DFT results

With TPSS, we obtain for sodium rhodium oxide (NaRhO2) (space group Fd-3m) (remark: doubtful: it includes the strain energy of another functional's geometry) a formation energy of -1.16 eV/atom. Calculations on B19 TiPt with optB86b-vdW yield a formation energy of -0.94 eV/atom. Calculations on KNaSrSn (space group F-43m) with DFT (PBEsol) yield a formation energy of -0.30 eV/atom. Calculations on HfMo2Si2C5 (space group R3m) with r2SCAN+SOC yield a formation energy of 0.15 eV/atom. With hybrid DFT (HSE06), we obtain for Hf2Zn intermetallic (space group I4/mmm) (remark: doubtful: it includes the strain energy of another functional's geometry) a formation energy of -0.18 eV/atom. Calculations on PdPtSn2S8 (space group P-1) with DFT (PBEsol) (remark: doubtful: it includes the strain energy of another functional's geometry) yield a formation energy of -0.41 eV/atom. With PBEsol+D3(BJ), we obtain for strontium gallium aluminum telluride (SrGaAlTe4) (space group P4/nbm) a formation energy of -0.74 eV/atom. With hybrid DFT (HSE06), we obtain for barium strontium silicide (Ba2SrSi6) (space group R-3) (remark: doubtful: it includes the strain energy of another functional's geometry) a formation energy of -0.37 eV/atom. Calculations on NaAlSiSe4 (space group I-4) with PET-OMat-S (machine-learned potential) yield a formation energy of -0.78 eV/atom. With DFT (r2SCAN), we obtain for rubidium potassium mercury oxide (RbKHgO2) (space group I4mm) a formation energy of -1.17 eV/atom. With r2SCAN+D3(BJ), we obtain for VW3 intermetallic (space group P4/mmm) a formation energy of -0.08 eV/atom. Calculations on Gadox (Gd2O2S) with SevenNet-0 (machine-learned potential) yield a formation energy of -3.17 eV/atom. Experimentally, Gd2O2S (P-3m1) has a formation enthalpy of -1744 kJ/mol (powder, average of compiled experimental values). Calculations on Au3Zn intermetallic (space group I4/mmm) with vdW-DF3-opt2 yield a formation energy of -0.11 eV/atom. Calculations on barium strontium oxide (Ba2SrO3) (space group Immm) with BEEF-vdW yield a formation energy of -2.72 eV/atom. Calculations on Zn7S3SeTe3 (space group R3m) with PET-OMat-S (machine-learned potential) yield a formation energy of -0.59 eV/atom. Calculations on magnesium cadmium zinc telluride (MgCd3Zn3Te7) (space group R3m) with DFT (r2SCAN) yield a formation energy of -0.62 eV/atom. With SevenNet-0 (machine-learned potential), we obtain for Ge2S3Te (space group P3m1) (remark: doubtful: it includes the strain energy of another functional's geometry) a formation energy of -0.19 eV/atom. Calculations on BaCaBiSbO6 (space group R3) with PBEsol+D3(BJ) yield a formation energy of -2.23 eV/atom. Calculations on zirconium aluminum silicide (ZrAl2Si2) (space group P-3m1) with DFT (r2SCAN) yield a formation energy of -0.25 eV/atom. Calculations on Co4Ni2Al3In3 intermetallic (space group I4/mmm) with DFT (r2SCAN) yield a formation energy of -0.17 eV/atom. With DFT (PBEsol), we obtain for zirconium titanium niobium nitride (ZrTiNbN3) (space group P312) a formation energy of -1.41 eV/atom. With DFT (r2SCAN), we obtain for magnesium zinc telluride (MgZn2Te3) (space group Cmc21) a formation energy of -0.72 eV/atom. Calculations on Hf3ZrC2N2 (space group Cmmm) with DFT (r2SCAN) yield a formation energy of -1.59 eV/atom. With optB88-vdW, we obtain for copper zirconium sulfide (Cu2ZrS3) (space group C2/m) (remark: doubtful: it includes the strain energy of another functional's geometry) a formation energy of -1.04 eV/atom.